First-principles data

GW (G0W0@HSE06) predicts that ZrTiGe2O8 [No. 35] has a computed largest gap near E_F of 4.088 eV and a computed gap between the highest occupied and lowest unoccupied levels of 4.088 eV.

HSE06+D3(BJ) predicts that cinnabar-type mercury selenide [No. 154] has a computed largest gap near E_F of 1.473 eV and a computed gap between the highest occupied and lowest unoccupied levels of 1.473 eV. As measured, HgSe (F-43m) has a band gap of 0.0 eV (zero-gap material).

DFT-HSE06 predicts that Cs2CaCd2Te4 [No. 2] has a computed largest gap near E_F of 2.363 eV and a computed gap between the highest occupied and lowest unoccupied levels of 2.363 eV.

HISS gives a phosphorus substitutional on oxygen (P(O)) (next to 1 Ge) in CaTiGeO5 [No. 15] (site fraction 1/20) a computed largest gap near E_F of 2.515 eV, a computed gap between the highest occupied and lowest unoccupied levels of 2.515 eV, a net spin magnetic moment per cell of 1 μB and a maximum atom-resolved spin moment of 0.403 μB.

DFT-PBEsol predicts that Ga4Al3P3As4 [Cm] has a computed largest gap near E_F of 1.286 eV and a computed gap between the highest occupied and lowest unoccupied levels of 1.286 eV.

r2SCAN+rVV10 gives a neutral iridium self-interstitial (Ir(i)) in Sr3NiIrO6 [No. 167] (44-atom supercell) a computed largest gap near E_F of 0.700 eV and a computed gap between the highest occupied and lowest unoccupied levels of 0.000 eV.

DFT-HSE06 gives a neutral O vacancy (next to 1 Al, 1 In and 2 Mg) in MgInAlO4 [Cm] (28-atom cell) a computed largest gap near E_F of 2.696 eV and a computed gap between the highest occupied and lowest unoccupied levels of 2.696 eV.

sX-LDA gives a silicon substitutional on phosphorus (Si(P)) in GaAlPAs [No. 156] (site fraction 1/9) a computed largest gap near E_F of 1.329 eV and a maximum atom-resolved spin moment of 0.058 μB.

DFT-r2SCAN predicts that a neutral sulfur self-interstitial (S(i)) in La3CrAlS7 [No. 173] (24-atom supercell) has a computed largest gap near E_F of 0.603 eV.

DFT-HSE06 gives W substituting for Re in ReO2F3 [P21/c] (1 in 8) (remark: doubtful) a computed largest gap near E_F of 3.261 eV.

CAM-B3LYP gives a neutral aluminum vacancy (V(Al)) in SrAl2Te4 [No. 97] (28-atom supercell) (remark: doubtful) a computed largest gap near E_F of 2.223 eV.

DFT-r2SCAN gives CaMg2AsBi [P3m1] a computed largest gap near E_F of 1.146 eV and a computed gap between the highest occupied and lowest unoccupied levels of 1.146 eV.

DFT-PBEsol predicts that Na2MnSnBr6 [No. 146] has a computed largest gap near E_F of 1.380 eV and a computed gap between the highest occupied and lowest unoccupied levels of 1.380 eV.

DFT-HSE06 gives a gallium substitutional on boron (Ga(B)) in CaB2SiO6 [No. 148] (doped with 12.5% gallium) a computed largest gap near E_F of 7.017 eV and a computed gap between the highest occupied and lowest unoccupied levels of 7.017 eV.

DFT-HSE06 gives Pb2Cd2SSe3 [No. 1] a computed largest gap near E_F of 1.925 eV and a computed gap between the highest occupied and lowest unoccupied levels of 1.925 eV.

DFT-HSE06 gives a neutral K interstitial in Rb4KH5 [R-3m] (40-atom cell) a computed largest gap near E_F of 3.845 eV and a computed gap between the highest occupied and lowest unoccupied levels of 0.000 eV.

HSE03 predicts that a titanium substitutional on vanadium (Ti(V)) in magnesium orthovanadate [No. 64] (site fraction 1/4) has a computed largest gap near E_F of 3.547 eV, a computed gap between the highest occupied and lowest unoccupied levels of 0.074 eV, a net spin magnetic moment per cell of 1 μB and a maximum atom-resolved spin moment of 0.360 μB. In the lab, undoped Mg3V2O8 (Cmce) shows an optical gap of 3.85 eV (fundamental absorption boundary, optical absorption).

DFT-PBEsol gives Pb3Cd3S5Se [No. 1] a computed largest gap near E_F of 0.748 eV and a computed gap between the highest occupied and lowest unoccupied levels of 0.748 eV.

LAK predicts that lithium nitride [No. 191] has a computed largest gap near E_F of 1.708 eV and a computed gap between the highest occupied and lowest unoccupied levels of 1.708 eV. Experimentally, Li3N (P6/mmm) has a band gap of 2.2 eV (300 K).

DFT-HSE06 gives a tin substitutional on yttrium (Sn(Y)) in M-yttrium tantalate [No. 15] (site fraction 1/4) (remark: doubtful: a missing or small moment may come from starting with too little spin, or none) a computed largest gap near E_F of 2.982 eV, a computed gap between the highest occupied and lowest unoccupied levels of 0.000 eV, a net spin magnetic moment per cell of 0.000 μB and a maximum atom-resolved spin moment of 0.000 μB. Experimentally, undoped YTaO4 (C2/c) has a band gap of 5.0 eV (transmittance).

HSE12 predicts that a sulfur substitutional on oxygen (S(O)) (2-fold site) in Rb3NaW2O8 [No. 164] (site fraction 1/24) has a computed largest gap near E_F of 5.736 eV and a computed gap between the highest occupied and lowest unoccupied levels of 5.736 eV.

DFT-HSE06 gives Ruddlesden–Popper Sr3Ti2O7 a computed largest gap near E_F of 3.415 eV and a computed gap between the highest occupied and lowest unoccupied levels of 3.415 eV. Experiment gives it a band gap of 3.44 eV (powder, 295 K, diffuse reflectance).

HSEsol gives BaScAsO5 [No. 15] a computed largest gap near E_F of 4.767 eV and a computed gap between the highest occupied and lowest unoccupied levels of 4.767 eV.

DFT-HSE06 gives a manganese substitutional on lithium (Mn(Li)) (12-fold site) in Li8PtO6 [No. 148] (doped with 6.25% manganese) a computed largest gap near E_F of 3.175 eV, a computed gap between the highest occupied and lowest unoccupied levels of 3.175 eV, a net spin magnetic moment per cell of 4 μB and a maximum atom-resolved spin moment of 3.373 μB.

HSEsol predicts that an arsenic substitutional on oxygen (As(O)) (next to 4 La) in lanthanum zirconate pyrochlore (site fraction 1/28) has a computed largest gap near E_F of 2.417 eV, a computed gap between the highest occupied and lowest unoccupied levels of 1.365 eV, a net spin magnetic moment per cell of 1 μB and a maximum atom-resolved spin moment of 0.470 μB.

DFT-HSE06 gives an arsenic substitutional on oxygen (As(O)) in 3R-copper aluminum oxide (site fraction 1/14) a computed largest gap near E_F of 1.313 eV, a computed gap between the highest occupied and lowest unoccupied levels of 0.522 eV, a net spin magnetic moment per cell of 1 μB and a maximum atom-resolved spin moment of 0.325 μB.

RS-DDH+SOC predicts that a gold substitutional on silver (Au(Ag)) (5-fold site) in silver pyrosulfate [No. 2] (site fraction 1/8) has a computed largest gap near E_F of 5.175 eV and a computed gap between the highest occupied and lowest unoccupied levels of 5.175 eV.

LAK predicts that ZrSn4S2Se8 [No. 156] has a computed largest gap near E_F of 1.055 eV and a computed gap between the highest occupied and lowest unoccupied levels of 1.055 eV.

GW (G0W0@r2SCAN) gives Zr substituting for La (site 1 of 2) in La2TaNbO8 [P2] (1 in 4) a computed largest gap near E_F of 3.079 eV and a computed gap between the highest occupied and lowest unoccupied levels of 1.627 eV.

HSE12 gives In3AlP3As [No. 8] a computed largest gap near E_F of 1.949 eV and a computed gap between the highest occupied and lowest unoccupied levels of 1.949 eV.

DFT-HSE06 gives a strontium substitutional on cesium (Sr(Cs)) in cesium hexachlororuthenate(IV) [No. 225] (site fraction 1/8) (remark: doubtful) a computed largest gap near E_F of 1.113 eV and a computed gap between the highest occupied and lowest unoccupied levels of 1.113 eV.

mBEEF predicts that LiCd2AlSe4 [No. 82] has a computed largest gap near E_F of 2.470 eV and a computed gap between the highest occupied and lowest unoccupied levels of 2.470 eV.